Simulation summary

- HgBeZn2S4 (No. 160): PET-OMat-S (machine-learned potential) (remark: without LO-TO splitting) highest phonon wavenumber at q = 0 (without LO–TO splitting) 583 cm-1
- CuInAl3GaS8 (No. 160): r²SCAN (remark: without LO-TO splitting) highest phonon wavenumber at q = 0 (without LO–TO splitting) 425 cm-1
- L12 TiCo3, -3.6% biaxial strain in the (111) plane, other dimensions held: MEAM (force field) (remark: without LO-TO splitting) highest phonon wavenumber at q = 0 (without LO–TO splitting) 324 cm-1
- Ca3WO6 (tricalcium tungstate) (No. 12): PET-MAD-S 1.6+D3(BJ) (machine-learned potential) (remark: without LO-TO splitting) highest phonon wavenumber at q = 0 (without LO–TO splitting) 831 cm-1 [experiment: Ca3WO6 (P21/c): highest zone-centre phonon = 810 cm⁻¹ (polycrystal, Raman)]
- CsK4CuO2S (P4/mmm): PBEsol (remark: without LO-TO splitting) highest phonon wavenumber at q = 0 (without LO–TO splitting) 633 cm-1
- Ti3Ir2Ga3 (No. 189): HSE06 (remark: without LO-TO splitting) highest phonon wavenumber at q = 0 (without LO–TO splitting) 324 cm-1
- ordered Cs0.25K0.75Cl (No. 65): HSE06 (remark: without LO-TO splitting) highest phonon wavenumber at q = 0 (without LO–TO splitting) 155 cm-1
- ScAlO3 (scandium orthoaluminate) (No. 11), -3% biaxial strain in the (100) plane: PBEsol (remark: without LO-TO splitting) highest phonon wavenumber at q = 0 (without LO–TO splitting) 814 cm-1
- ordered CdCl1.5Br0.5 (No. 25): LDA (remark: without LO-TO splitting) highest phonon wavenumber at q = 0 (without LO–TO splitting) 254 cm-1
- InZnF3 (No. 221): LDA (remark: without LO-TO splitting) highest phonon wavenumber at q = 0 (without LO–TO splitting) 398 cm-1
- LaBiCu2O2Te2 (No. 99), on the lattice of LaYCu2O2Te2: HSE06 (remark: without LO-TO splitting) highest phonon wavenumber at q = 0 (without LO–TO splitting) 414 cm-1
- ordered W0.5Mo0.5Ge0.25Si1.75 (No. 99): PBEsol (remark: without LO-TO splitting) highest phonon wavenumber at q = 0 (without LO–TO splitting) 439 cm-1